{"compound": "K2ZrMoO6", "space_group": "P4/mmm", "system": "at 8 GPa", "method": "r2SCAN", "mean atomic volume [Å³ per atom]": 13}
{"compound": "Ti2LuNaO6", "space_group": "Amm2", "method": "WC", "mean atomic volume [Å³ per atom]": 11}
{"compound": "HfMoO5", "space_group": "Amm2", "method": "CHGNet 0.3.0 (machine-learned potential)", "mean atomic volume [Å³ per atom]": 15}
{"compound": "FeY2SrO5", "space_group": "P4/mbm", "method": "PBE+U", "mean atomic volume [Å³ per atom]": 14}
{"compound": "GeAs2STe3", "space_group": "R3m", "method": "LDA", "mean atomic volume [Å³ per atom]": 24}
{"compound": "SnNbBa2O6", "space_group": "P4/mmm", "system": "at 12 GPa", "method": "rev-vdW-DF2", "mean atomic volume [Å³ per atom]": 14}
{"compound": "w-BN", "method": "PET-OMat-S (machine-learned potential)", "mean atomic volume [Å³ per atom]": 6, "measured": "BN (F-43m): volume 5.91 Å³/atom (diffraction)"}
{"compound": "Sn2Mg3Se2Te3", "space_group": "I4mm", "system": "at 2 GPa", "method": "PET-OMat-S (machine-learned potential)", "mean atomic volume [Å³ per atom]": 26}
{"compound": "Al2YLaO6", "space_group": "P-3m1", "method": "SevenNet-0 (machine-learned potential)", "mean atomic volume [Å³ per atom]": 13}
{"compound": "Al2GaAs3", "space_group": "P-3m1", "method": "PBE", "mean atomic volume [Å³ per atom]": 19}
{"compound": "AlGaLu2O6", "space_group": "Cm", "method": "PBE", "mean atomic volume [Å³ per atom]": 12}
{"compound": "ε-Sn2Au", "system": "+1.5% biaxial strain in the (001) plane", "method": "PET-MAD-S 1.6 (machine-learned potential)", "mean atomic volume [Å³ per atom]": 25, "measured": "unstrained Sn2Au (Pbca): volume 23.88 Å³/atom (diffraction)"}
{"compound": "Ti3V2CN4", "space_group": "R-3m", "system": "-1.2% uniaxial strain along [11-20]", "method": "MACE-MPA-0 (machine-learned potential)", "mean atomic volume [Å³ per atom]": 9}
{"compound": "GaB3As4", "space_group": "R3m", "method": "LDA", "mean atomic volume [Å³ per atom]": 16}
{"compound": "ilmenite TiMgO3", "system": "at 3 GPa", "method": "PET-OMAD-S+D3(BJ) (machine-learned potential)", "mean atomic volume [Å³ per atom]": 10, "measured": "TiMgO3 (R-3) at ambient pressure: volume 10.25 Å³/atom (diffraction)"}
{"compound": "SbB7P8", "space_group": "Pmm2", "method": "GFN1-xTB (tight binding)", "mean atomic volume [Å³ per atom]": 17}